Simulation summary

When monoclinic In4P2BiSb (Pm) is calculated with HSE06, the theoretical band gap is 0.00 eV. When tetragonal Gd4BiSbS4 (P4/mmm) is calculated with BEEF-vdW (remark: doubtful: it includes the strain energy of another functional's geometry), the energy of formation is -1.35 eV/atom. We ran r2SCAN on La6Sn3O2 (I4/mmm) and found that its density of states within about 0.4 eV of the Fermi level is 0.499 states/eV per atom. When monoclinic MoSn2S2Se4 (C2/m) is calculated with rev-vdW-DF2, the density of states within about 0.2 eV of the Fermi level is 0.523 states/eV per atom and the largest spin moment on one atom is 0.473 μB. When tetragonal BaMn2Al2 (I4/mmm) (cell parameters taken from BaMn2Sn2) is calculated with HSE06, the net moment is 0.00 μB/atom. We ran rev-vdW-DF2 on 4Hc-tantalum diselenide (biaxial ε∥ = +0.5%, (0001) plane) and found that its volume is 22.1 Å³/atom. Experiment gives unstrained TaSe2 (P63mc) a volume of 21.75 Å³/atom (diffraction). When N (P63/mmc) is calculated with rev-vdW-DF2 (remark: doubtful: two programs disagree under rev-vdW-DF2), the volume is 21.5 Å³/atom. When triclinic C4H6O2S2 (P-1) (under 4.5 GPa) is calculated with PBEsol+D3(BJ), the theoretical smallest direct gap is 2.409 eV. We ran SCAN on hexagonal Sr3Ca3As4Sb2 (P-62m) (remark: doubtful: it includes the strain energy of another functional's geometry) and found that its energy of formation is -1.17 eV/atom. We ran MACE-MPA-0 (machine-learned potential) on orthorhombic Ni2AlB2 (Cmmm) and found that its volume is 9.3 Å³/atom. We ran HSE06 on orthorhombic ordered AlP0.5Sb0.5 (Fdd2) (ordered variant in I-4) and found that its energy relative to the I-42d order is 0.000 meV/atom. When orthorhombic ScNbO4 (scandium niobate) (Cmmm) is calculated with r2SCAN, the volume is 12.1 Å³/atom. We ran PBEsol on rhombohedral Ag3CuSe2 (R-3m) and found that its theoretical band gap is 1.18 eV. We ran MACE-MPA-0+D3(BJ) (machine-learned potential) on rhombohedral TiZr3S6Se2 (R-3m) and found that its shear modulus (Hill average) is 26.38 GPa, its Young's modulus (Hill average) is 66.60 GPa, its elastic constant C11 is 80.04 GPa, its elastic constant C12 is 26.61 GPa, its elastic constant C13 is 27.27 GPa and its elastic constant C33 is 100.1 GPa. When Cu2CoAl2 (I4/mmm) is calculated with HSE06, the volume is 13.4 Å³/atom. We ran AK13 on trigonal Be3ZnS2Te2 (P3m1) and found that its mean electronic relative permittivity is 5.892, its long-wavelength refractive index (mean over directions) is 2.427 and its birefringence (extraordinary less ordinary index) is -0.001. We ran PET-OMat-S+D3(BJ) (machine-learned potential) on rhombohedral P2S2Se (R-3m) and found that its lowest optical phonon at the zone centre (negative if imaginary) is -184.8 cm⁻¹. We ran MACE-MPA-0 (machine-learned potential) on Al5PBi2Sb2 (I-4m2) and found that its energy of formation is -0.12 eV/atom. When hexagonal Pd2Si (palladium silicide) (P-62m) is calculated with AM05, the density of states within about 0.2 eV of the Fermi level is 0.205 states/eV per atom. We ran r2SCAN on YFe2C2 (I4/mmm) and found that its bulk modulus is 177 GPa. We ran PBEsol+U on orthorhombic Y9ZnGa2 (Cmmm) and found that its volume is 26.7 Å³/atom. We ran r2SCAN on monoclinic LiO8 (Cm) and found that its energy of formation is -0.21 eV/atom. When monoclinic K3Ag2AuAs2 (C2/m) (biaxial ε∥ = -2.4%, (001) plane) is calculated with HSEsol, the theoretical band gap is 1.31 eV. When orthorhombic TaAu5 (Cmmm) is calculated with MACE-MPA-0 (machine-learned potential) (remark: doubtful: it relaxed to a cell whose proportions differ from the given one's by over 8%), the energy of formation is 0.06 eV/atom. We ran TPSS on orthorhombic Zr2CoNi (Amm2) ([001] axis strained uniaxially by -1%) and found that its density of states within about 0.2 eV of the Fermi level is 0.852 states/eV per atom and its mean Fermi velocity is 2.991 10⁵ m/s. When BP (P42/mnm) is calculated with HSE06, the lattice constant a is 5.530 Å, the lattice constant c is 3.187 Å, the density is 2.847 g/cm³ and the mean distance to the nearest neighbour is 1.938 Å. As measured, BP (cubic, F-43m) has a density of 2.9 g/cm³ (298 K). When rhombohedral ZnAl2Se4 (zinc aluminum selenide) (R-3m) (biaxial ε∥ = +1%, (0001) plane) is calculated with r²SCAN+D3(BJ), the volume is 23.6 Å³/atom. As measured, unstrained ZnAl2Se4 (I-4) has a volume of 23.58 Å³/atom (diffraction). When cubic CsRbCdNiF6 (F-43m) (opposite spins on successive (001) layers) is calculated with AM05, the net moment is 0.00 μB/atom. We ran HSE06 on orthorhombic LaCoIr (Imma) (remark: without LO-TO splitting) and found that its top optical phonon is 217 cm-1. When hexagonal HfN (hafnium mononitride) (P-62m) (biaxial ε∥ = -1.5%, (0001) plane) is calculated with SOGGA (remark: doubtful: the average over energy may be far from the value at the Fermi level itself, and can even change the other way), the density of states within about 0.2 eV of the Fermi level is 0.536 states/eV per atom. When BaPd3Ni2 (P6/mmm) is calculated with PET-OMat-S (machine-learned potential), the elastic constant C44 is 51.72 GPa, the Poisson's ratio (Hill average) is 0.314, the longitudinal speed of sound in a polycrystal is 4.206 km/s, the transverse speed of sound in a polycrystal is 2.192 km/s and the elastic Debye temperature is 278.3 K. We ran LDA on triclinic C9H6AuClN3PS3 (P-1) (under 2 GPa) (remark: doubtful) and found that its mean electron mass is 3.80 m_e.